First-principles data

[r2SCAN] Sr₂Au₃Sb (Fmmm, no. 69): Au 5d orbital occupancy per atom = 9.8, occupied Au 5d band center relative to the Fermi level = -4.55 eV, Sb 5s orbital occupancy per atom = 1.8, occupied Sb 5s band center relative to the Fermi level = -9.49 eV, Sb 5p orbital occupancy per atom = 4.4, occupied Sb 5p band center relative to the Fermi level = -2.70 eV
[r2SCAN] Fe4SnAs12 (Im-3): net spin moment = 0.00 μB per atom
[r2SCAN] La2IrPd3Si4 (P-4m2): real permittivity ε′ at 633 nm = -1.8, imaginary permittivity ε″ at 633 nm = 15
[r2SCAN+rVV10] C₆H₆CdCl₂N₄ (P2₁/c, no. 14): atomic volume = 11.8 Å3/atom [experiment: volume 12.27 Å³/atom (296 K, diffraction)]
[r2SCAN] ordered Pd₇Sb₀.₅As₀.₅ (Amm2, no. 38): unsigned quadrupole coupling constant (QCC) of As = 12.9 MHz, highest NQR transition frequency for As = 6.75 MHz
[r2SCAN+rVV10 shifted to the HSE06 gap] C₁₃H₁₁N (P2₁, no. 4): index of refraction at 589 nm along a principal axis tilted 28° from a = 1.70, b-axis refractive index at 589 nm = 1.95, n (λ = 589 nm, E at 44° to c) = 2.18
[r2SCAN] Ra₂ScO₃F (I4mm, no. 107): VB1–VB2 splitting = 0.18 eV
[r2SCAN] CaPtSn₄ (P2₁/m, no. 11): shortest Pt–Sn distance = 2.72 Å, NN Sn–Sn separation = 3.07 Å, shortest Ca–Sn distance = 3.25 Å